Simulation summary

According to r2SCAN, YMgNi4 in F-43m has a volume of 13.9 Å³/atom. According to r2SCAN, CrTlS2 in R3m, no. 160 (remark: the magnetic order is undecided) has a largest atomic moment of 2.82 μB, a magnetisation of 0.42 T and a lead of parallel spins over the best other order of 1 meV per magnetic atom. When CrTlS2 (phase not stated) is measured, the saturation moment per atom is 0.497 μB (powder, 3 K). At the r2SCAN level, LuBC2 in Pbam, no. 55 shows a volume of 9.6 Å³/atom. At the r2SCAN level, TcSi in P2_13, no. 198 shows a formation energy of -0.52 eV/atom. At the r2SCAN level, CuBa2KO2Cl3 in P4/mmm, no. 123 shows a largest atomic moment of 0.50 μB, a magnetisation of 0.00 T and a lead of parallel spins over the best other order of -83 meV per magnetic atom. According to r2SCAN, quadruple perovskite Mn4Cu3YO12 has a formation energy of -1.92 eV/atom. According to r2SCAN, VTiSc2C4 in Pmmn, no. 59 has a volume of 10.9 Å³/atom. At the r2SCAN+U level, delafossite CrAgO2 shows a calculated least direct gap of 2.53 eV. In experiments on it, the smallest direct gap is 2.9 eV (powder, diffuse reflectance). At the r2SCAN+U level, FeCa4O5 in R-3m, no. 166 shows a density of 3.80 g/cm³ and an energy above competing phases of 33 meV/atom. At the r2SCAN+rVV10 level, KCuSiAs2 in I-4m2 shows a formation energy of -0.26 eV/atom. At the r2SCAN+U level, hexagonal MnCsF3 shows a volume of 17.0 Å³/atom. According to PBEsol, SiB6O11 in C2 (compare: mixture) has a band gap in PBEsol of 6.41 eV. According to HSE06, P2SeS2 in P4_32_12, no. 96 has a calculated band gap of 2.82 eV. At the PBE level, NaGd2AsS2 in P-3m1 shows a largest atomic moment of 6.89 μB, a magnetisation of 0.00 T and a lead of parallel spins over the best other order of -8 meV per magnetic atom. At the PBE level, CrSrHO2 in C222_1, no. 20 shows a largest atomic moment of 1.81 μB, a magnetisation of 0.00 T and a lead of parallel spins over the best other order of -278 meV per magnetic atom. According to PBE, AgSbF6 in Fm-3m, no. 225 has a volume of 21.3 Å³/atom. In the lab, AgSbF6 (Ia-3) shows a volume of 14.93 Å³/atom (diffraction). At the r2SCAN+U+rVV10 level, MnH3F5 in C2, no. 5 shows a formation energy of -2.05 eV/atom. According to r2SCAN, CoMnS2 in P63mc has a volume of 19.6 Å³/atom. At the r2SCAN+U level, CsCoPdF5 in Imma shows a net magnetic moment of 0.00 μB/atom. According to r2SCAN, GaBeGd in P6_3/mmc, no. 194 has a density of 6.93 g/cm³, an energy above competing phases of 93 meV/atom, a cohesive energy of 3.98 eV/atom and a states at Fermi level of 0.52 per eV per atom. At the r2SCANh level, zinc-blende MgS shows a calculated band gap of 4.73 eV. At the r2SCAN+U level, CrKF5 in Immm, no. 71 shows a formation energy of -2.82 eV/atom. At the HSE06 level, IrCsS2 in R-3m, no. 166 shows a calculated least direct gap of 2.48 eV. At the PBE level, Ir2Mg in P6_3/mmc, no. 194 shows a density of 13.70 g/cm³, an energy above competing phases of 19 meV/atom, a cohesive energy of 5.67 eV/atom and a states at Fermi level of 0.80 per eV per atom.